Simulation summary

Crystal	Symmetry	expt.	Functional	Result
SmAsS	Pnma	-	DFT-r2SCAN	elastic stiffness constant C11 161 GPa; elastic stiffness constant C12 39.7 GPa; elastic stiffness constant C13 42.8 GPa; elastic stiffness constant C22 176 GPa; elastic stiffness constant C23 56.5 GPa; elastic stiffness constant C33 161 GPa
calcite (CaCO3)	-	quadrupole coupling = 1.39 MHz (for Ca, give or take 0.1, for ⁴³Ca, by nuclear magnetic resonance)	DFT-r2SCAN	V_zz at the Ca nucleus -1.38 ×10²¹ V/m²; EFG asymmetry (Ca) 0.00; Ca quadrupolar coupling magnitude 1.36 MHz; highest-frequency Ca NQR line 0.291 MHz; V_zz at the C nucleus 3.13 ×10²¹ V/m²; EFG asymmetry (C) 0.00
Ca2Au5Zn12	No. 166	-	DFT-r2SCAN	absorption cross section per particle volume (C_abs/V) for a small sphere immersed in water, 400 to 700 nm 17 μm²/μm³; absorption cross section per particle volume (C_abs/V) for a small sphere immersed in water, 700 to 1350 nm 2.4 μm²/μm³
Ti4SnC3	No. 194	-	DFT-r2SCAN	formation energy from the elements -0.9 eV per atom